Calculated properties

With PET-MAD-S 1.6 (machine-learned potential), we obtain for CaGe3Se2S2 (space group P4/mmm) a V/N of 22.4 Å^3/atom. Calculations on B2 PtAl with r2SCAN yield a V/N of 14.4 Å^3/atom. Experiment gives CrN (Fm-3m) a density of 6.14 g/cm³ (fcc) and a = 4.14 Å (fcc metal lattice, 298 K). With PBEsol, we obtain for rock-salt chromium mononitride (space group No. 225) (remark: not the ground state) a mass per unit volume of 6.581 g/cm³, a mean distance to the closest neighbouring atom of 2.027 Å, a cell length a of 4.054 Å and a ⟨d$_{NN}$⟩ (Cr site, 6-fold coordination) of 2.027 Å. Calculations on ordered ZnS$_{0.5}$Se$_{0.5}$ (space group No. 156) (+2.4% biaxial strain in the (0001) plane, other dimensions held) with PBEsol yield a total energy per atom referenced to zero strain of 11.36 meV/atom and a mean in-plane stress (negative in compression) of 3.653 GPa. As measured, unstrained Ni0.75Pd0.25 (alloy, Fm-3m) has a saturation moment per atom of 0.59 μB. With PBE, we obtain for PdNi$_3$ (space group No. 65) (-3.6% biaxial strain in the (100) plane) a magnetic moment of 0.56 μ_B/atom. Calculations on Li4LaNbN4 (space group P2/m) with PET-OMat-S (machine-learned potential) (remark: without LO-TO splitting) yield a maximum zone-center phonon frequency (no LO-TO splitting) of 632 cm-1. Calculations on CdBeF$_4$ (space group No. 65) with PBE+U yield a hole conductivity effective mass (directional harmonic mean) of 1.587 mₑ. When SrSi (Cmcm) is measured, a = 4.826, b = 11.337, c = 4.052 Å (on the paper's own axes) and the density is 3.47 g/cm³ (CrB type (CaSi isotype), single crystal, X-ray density). With PBE, we obtain for CrB-type strontium monosilicide a cell length a of 4.816 Å, a unit-cell parameter b of 11.40 Å, a c of 4.048 Å, a mass per unit volume of 3.459 g/cm³ and a mean distance to the closest neighbouring atom of 2.877 Å. With PBE+D3(BJ), we obtain for AuCu$_3$O$_8$ (space group No. 38) a near-Fermi-level density of states (DOS, window half-width ≈ 0.4 eV) of 0.558 states/eV per atom. In the lab, Ru2B3 (P63/mmc) shows a volume of 9.36 Å³/atom (diffraction). With PET-OMat-S (machine-learned potential), we obtain for Ru2B3 (space group P63/mmc) a V/N of 9.5 Å^3/atom. Calculations on ordered WSe$_{0.5}$Te$_{1.5}$ (space group No. 156) (-0.8% biaxial strain in the (0001) plane) with GLLB-SC yield a calculated band gap E$_g$ of 1.14 eV. With PBEsol, we obtain for ordered TiNiGe$_{0.25}$Si$_{0.75}$ (space group No. 6) (+2.25% shear strain between [010] and [001]) a mean distance to the closest neighbouring atom of 2.374 Å, a minimum first-shell coordination distance d$_{min}$ of Ni of 2.259 Å and a longest center-to-vertex distance in the Ni coordination polyhedron of 2.943 Å. Calculations on HfWNi$_2$ (space group No. 47) with WC yield a V/N of 14.0 Å^3/atom. With MACE-MPA-0 (machine-learned potential), we obtain for Ti$_3$PdSi$_4$ (space group No. 6) a V/N of 14.8 Å^3/atom. Calculations on InGaO$_3$ (space group No. 161) with PBEsol yield a cell length a of 5.267 Å, a c of 13.81 Å, a mass per unit volume of 6.981 g/cm³, a mean distance to the closest neighbouring atom of 1.980 Å, a minimum first-shell coordination distance d$_{min}$ of Ga of 1.945 Å and a longest center-to-vertex distance in the Ga coordination polyhedron of 2.105 Å. With HSE06@PBE, we obtain for GeHf$_2$N$_4$ (space group No. 160) a calculated lowest direct bandgap of 1.669 eV.